Simulation summary

PET-MAD-S 1.6 (machine-learned potential) gives orthorhombic NbGa intermetallic [Cmmm] (remark: doubtful: it relaxed to a cell whose proportions differ from the given one's by over 8%; without LO-TO splitting) a highest zone-center phonon frequency of 249 cm⁻¹.
In the lab, unstrained SiC (3-layer polytype, F-43m) shows a highest zone-centre phonon of 795 cm⁻¹ (Raman). non-SCC DFTB (tight binding) predicts that 27R-carborundum (+3% uniaxial strain along [1-100]) (remark: without LO-TO splitting) has a highest zone-center phonon frequency of 793 cm⁻¹.
rVV10 predicts that SnPbSeTe [Pmn21] (remark: without LO-TO splitting) has a highest zone-center phonon frequency of 159 cm⁻¹.
DFT (r2SCAN) gives orthorhombic HfZr2Co3Zn3In3 [Imm2] (+1.5% biaxial strain in the (001) plane) (remark: without LO-TO splitting) a highest zone-center phonon frequency of 233 cm⁻¹.
r2SCAN+D3(BJ) predicts that rhombohedral Bi2Sb2S3 [R-3m] (remark: without LO-TO splitting) has a highest zone-center phonon frequency of 251 cm⁻¹.
DFT (r2SCAN) gives orthorhombic BaAl2Se2Te2 [Cccm] (+2% uniaxial strain along [100]) (remark: without LO-TO splitting) a highest zone-center phonon frequency of 395 cm⁻¹.
PET-OMAD-S (machine-learned potential) gives tetragonal Mg4GeSe5 [I4/m] (remark: without LO-TO splitting) a highest zone-center phonon frequency of 228 cm⁻¹.
GFN1-xTB (tight binding) gives orthorhombic Si7C [Amm2] (+3.38% shear strain between [100] and [001]) (remark: doubtful: this method may have relaxed the cell to another structure than the given one; without LO-TO splitting) a highest zone-center phonon frequency of 511 cm⁻¹.
SevenNet-l3i5+D3(BJ) (machine-learned potential) predicts that stannite-type Cu2CdSiTe4 (+1% biaxial strain in the (110) plane) (remark: without LO-TO splitting) has a highest zone-center phonon frequency of 350 cm⁻¹.
PET-OMat-S (machine-learned potential) gives CaAuAl4Ge2 [R-3m] (remark: without LO-TO splitting) a highest zone-center phonon frequency of 285 cm⁻¹.
DFT (r2SCAN) gives orthorhombic zirconium niobium nickel silicide ZrNbNiSi3 [Amm2] (remark: without LO-TO splitting) a highest zone-center phonon frequency of 388 cm⁻¹.
DFT (r2SCAN) gives cubic K2NbAsO6 [Fm-3m] (remark: without LO-TO splitting) a highest zone-center phonon frequency of 849 cm⁻¹.
MACE-MPA-0 (machine-learned potential) gives orthorhombic BaCuO2 (barium cuprate) [Cmcm] (remark: without LO-TO splitting) a highest zone-center phonon frequency of 529 cm⁻¹.
DFT (PBEsol) gives rhombohedral Co2Ge2STe3 [R3m] (remark: without LO-TO splitting) a highest zone-center phonon frequency of 327 cm⁻¹.
PET-MAD-S 1.6 (machine-learned potential) gives W3NbC4 [Amm2] (remark: without LO-TO splitting) a highest zone-center phonon frequency of 695 cm⁻¹.
DFT (r2SCAN) predicts that TaPt [P4/nmm] (remark: without LO-TO splitting) has a highest zone-center phonon frequency of 183 cm⁻¹.
DFT (r2SCAN) gives cubic LiYAuGa intermetallic [F-43m] (remark: without LO-TO splitting) a highest zone-center phonon frequency of 288 cm⁻¹.
DFT (PBEsol) gives Cu3Au-type PtNi3 (remark: without LO-TO splitting) a highest zone-center phonon frequency of 264 cm⁻¹.
r2SCAN+rVV10 predicts that Si2S3 [R-3m] (on the lattice of Ge2S3) (remark: without LO-TO splitting) has a highest zone-center phonon frequency of 445 cm⁻¹.
DFT (r2SCAN) predicts that cubic potassium calcium iridium hydride KCaIrH6 [F-43m] (remark: without LO-TO splitting) has a highest zone-center phonon frequency of 2053 cm⁻¹.
MACE-MPA-0 (machine-learned potential) gives ZrTiCu [P4/nmm] (remark: without LO-TO splitting) a highest zone-center phonon frequency of 258 cm⁻¹.
DFT (PBEsol) gives Nb6VZn [I4/mmm] (remark: without LO-TO splitting) a highest zone-center phonon frequency of 248 cm⁻¹.
LDA+SOC predicts that trigonal LiScSTe [P3m1] (remark: without LO-TO splitting) has a highest zone-center phonon frequency of 416 cm⁻¹.
DFT (r2SCAN) gives delafossite ScCuO2 [R-3m] (-0.8% uniaxial strain along [1-100]) (remark: without LO-TO splitting) a highest zone-center phonon frequency of 701 cm⁻¹.